Computed values

orthorhombic NiSi (space group Pnma, orthorhombic); r2SCAN meta-GGA (remark: doubtful: it includes the strain energy of another functional's geometry); ΔE<sub>f</sub> -0.46 eV atom⁻¹; vs measured: formation enthalpy -89.6 kJ/mol (298 K)
GaSe (space group P-6m2), sheet, 4 layers; revPBE+D3(BJ); ionization energy 5.10 eV; vs measured: GaSe (P-6m2): ionisation energy 5.4 eV (ultraviolet photoemission in ultrahigh vacuum)